{"compound": "AgCsBr2", "space_group": "R-3m", "method": "r2SCAN+rVV10+SOC", "volume per atom [A^3/atom]": 32.6, "measured": "AgCsBr2 (Cmcm): volume 33.86 Å³/atom (diffraction)"}
{"compound": "Pd2GeSi", "space_group": "Pmc21", "method": "r2SCAN+rVV10", "volume per atom [A^3/atom]": 15.3}
{"compound": "BiCdAs", "space_group": "P3m1", "method": "r2SCAN+SOC", "volume per atom [A^3/atom]": 26.6}
{"compound": "GaAlCuS3Br", "space_group": "Cm", "method": "r2SCAN meta-GGA", "volume per atom [A^3/atom]": 21.6}
{"compound": "Ag5LaF8", "space_group": "I-4m2", "method": "PET-MAD-S 1.6 (machine-learned potential)", "volume per atom [A^3/atom]": 15.3}
{"compound": "Hg2MgSSe2", "space_group": "P3m1", "method": "PET-OMat-S (machine-learned potential)", "volume per atom [A^3/atom]": 22.5}
{"compound": "ZrZnIn2", "space_group": "P4/mmm", "method": "OFR2", "volume per atom [A^3/atom]": 19.6}
{"compound": "Fe2CuAl3", "space_group": "P4/mmm", "system": "+1.5% uniaxial strain along [110]", "method": "PET-OMat-S (machine-learned potential)", "volume per atom [A^3/atom]": 12.3}
{"compound": "YVO4", "space_group": "I41/amd", "method": "HSE06 hybrid DFT", "volume per atom [A^3/atom]": 13.2, "measured": "volume 13.28 Å³/atom (diffraction)"}
{"compound": "InAl4P3As2", "space_group": "Imm2", "method": "DFT (PBEsol)", "volume per atom [A^3/atom]": 22.3}
{"compound": "skippenite (Bi2Se2Te)", "space_group": "R-3m", "system": "+0.75% equibiaxial strain in (0001)", "method": "SCAN+rVV10", "volume per atom [A^3/atom]": 30.7, "measured": "unstrained Bi2Se2Te (R-3m): volume 29.43 Å³/atom (diffraction)"}
{"compound": "Cd3HgZn2Te6", "space_group": "Cm", "system": "+1% biaxial strain in the (100) plane", "method": "PET-MAD-S 1.6 (machine-learned potential)", "volume per atom [A^3/atom]": 33.1}
{"compound": "ZnCuBa2", "space_group": "R3m", "system": "at 4.5 GPa", "method": "DFT (PBEsol)", "volume per atom [A^3/atom]": 26.2}
{"compound": "Rh4TiIn3", "space_group": "P4/mmm", "method": "DFT (PBEsol)", "volume per atom [A^3/atom]": 15.7}
{"compound": "AlW2", "space_group": "I4/mcm", "method": "r2SCAN meta-GGA", "volume per atom [A^3/atom]": 15.3}
{"compound": "SnCuSc", "space_group": "P63mc", "method": "PET-MAD-S 1.6 (machine-learned potential)", "volume per atom [A^3/atom]": 19.0}
{"compound": "AlAg6", "space_group": "C2/m", "method": "HISS", "volume per atom [A^3/atom]": 17.3}
{"compound": "Sn3Ag", "space_group": "R-3m", "method": "PET-OMat-S (machine-learned potential)", "volume per atom [A^3/atom]": 26.3}
{"compound": "Al3CuTi2", "space_group": "Pm", "method": "EAM (force field)", "remark": "doubtful: it relaxed to a cell whose proportions differ from the given one's by over 8%", "volume per atom [A^3/atom]": 16.7}
{"compound": "AgCsC2", "space_group": "P42/mmc", "method": "DFT (PBEsol)", "volume per atom [A^3/atom]": 29.4}
{"compound": "PdSrO3", "space_group": "P63mc", "method": "r2SCAN meta-GGA", "volume per atom [A^3/atom]": 13.9}
{"compound": "ThCa2S4", "space_group": "Cmmm", "method": "r2SCAN meta-GGA", "volume per atom [A^3/atom]": 27.5}
{"compound": "CuZnSb2", "space_group": "Amm2", "method": "PET-OMat-S (machine-learned potential)", "volume per atom [A^3/atom]": 22.8}
{"compound": "PtTi4", "space_group": "R-3m", "method": "r2SCAN meta-GGA", "volume per atom [A^3/atom]": 16.1}